In4Al2P3Sb3 (Cm) by GGA-PBEsol -> formation energy -0.15 eV/atom
Y2NiCoO6 (P-6m2) by GGA-PBE (remark: not the ground state) -> calculated band gap 0.00 eV
AlGaN2 (P3m1, trigonal) by HSE06@PBE -> calculated smallest direct gap 4.068 eV
SnSiGe2 (P3m1), +3% biaxial strain in the (0001) plane by r²SCAN (remark: without LO-TO splitting) -> highest zone-center phonon frequency 353 cm-1
In5Ga2P4As3 (R3m) by GFN1-xTB (tight binding) -> volume 25.5 Å³/atom
MoTiN (C2, monoclinic) by r²SCAN (remark: doubtful: it includes the strain energy of another functional's geometry) -> energy relative to the I-4m2 order -11.39 meV/atom
GeS, free-standing 2D crystal by WC (remark: doubtful) -> mean electron effective mass 0.29 m_e
TiSiO4 (Cmmm, orthorhombic) by GGA-PBEsol -> calculated band gap 0.90 eV
MoSSe (P-6m2, hexagonal), +1% strain applied along the [0001] axis by PBE+D3(BJ) -> calculated band gap 0.71 eV; vs observed: MoSSe (Janus 1H monolayer, P3m1): optical gap 1.75 eV (monolayer, 77 K, photoluminescence)
cubic perovskite SnSrO3, -2% strain applied along the [001] axis by rev-vdW-DF2 -> volume 13.8 Å³/atom; vs observed: unstrained SnSrO3 (Pnma): volume 13.07 Å³/atom (diffraction)
PtGe3Se3Te (P4/mmm, tetragonal), -2% strain applied along the [110] axis by r²SCAN -> volume 21.4 Å³/atom
AuSb2 (Fm-3m) by CHGNet 0.3.0 (machine-learned potential) -> volume 26.4 Å³/atom; vs observed: volume 24.57 Å³/atom (diffraction)
SnHf3Se8 (P-4) by DFT-LDA (remark: doubtful: it relaxed to a cell whose proportions differ from the given one's by over 8%) -> hole mass (harmonic mean over directions) 1.653 m_e
VTaC2 (R-3m, rhombohedral) by optB88-vdW -> calculated band gap 0.00 eV
Mn2CrSe3 (C2/m, monoclinic) by GGA-PBEsol -> mean distance from the Se site to its 6 nearest neighbours 2.573 Å
Zn3Be3S4Se2 (Cm, monoclinic), -0.5% strain applied along the [001] axis by HSE06@PBE -> calculated band gap 3.94 eV